LiBa2RuO6 (Fm-3m, #225) | HSE06 hybrid DFT | calculated band gap: 0.00 eV
Cd5Sn3Se8 (R-3m), +3% biaxial strain in the (0001) plane, other dimensions held | DFT-LDA | density of states within about 0.4 eV of the Fermi level: 0.146 states/eV per atom | energy relative to the unstrained cell: 19.75 meV/atom | mean in-plane stress, positive in tension: 4.198 GPa
ordered Ta0.5Nb0.5P2 (P1, #1) | r2SCAN meta-GGA | lattice constant a: 3.293 Å | lattice constant b: 4.728 Å | lattice constant c: 6.827 Å | density: 6.874 g/cm³ | mean distance to the nearest neighbour: 2.458 Å | mean distance from P to its 6 nearest neighbours: 2.618 Å
InGa3TeSeS2 (Cm, #8) | r2SCAN+D3(BJ) | energy of formation: -0.63 eV/atom
La2W4PbSiGe2C2 (I4mm, #107) | DFT (PBEsol) | energy of formation: -0.24 eV/atom
monoclinic digallium trisulfide (Cc, #9) | DFT (PBEsol) | lowest optical phonon at the zone centre (negative if imaginary): 67.86 cm⁻¹ | mean electronic relative permittivity: 6.292 | long-wavelength refractive index (mean over directions): 2.508; vs experiment: Ga2S3 (γ, F-43m): electronic permittivity = 5.8 (298 K, infrared reflectivity)
ScAlO3 (P21/m) | r2SCAN meta-GGA | bulk modulus: 161 GPa; vs experiment: ScAlO3 (orthorhombic perovskite, Pnma): bulk modulus = 218 GPa (298 K)
SrAl2O4 (C2) | HSE06 hybrid DFT | volume: 13.9 Å³/atom; vs experiment: SrAl2O4 (P21): volume = 13.71 Å³/atom (diffraction)
Bi5SbWO12 (P1, #1) | HSE06 hybrid DFT | calculated band gap: 3.24 eV
Co5IrNi3 (P31m) | r2SCAN meta-GGA | volume: 11.2 Å³/atom
3R-niobium(IV) selenide | optB88-vdW | density of states within about 0.4 eV of the Fermi level: 0.752 states/eV per atom
ZnInAsSe (R3m, #160), (0001) biaxial strain, ε∥ = +1%, ε⊥ = 0 | DFT (PBEsol) | energy relative to the unstrained cell: 1.615 meV/atom | mean in-plane stress, positive in tension: 1.330 GPa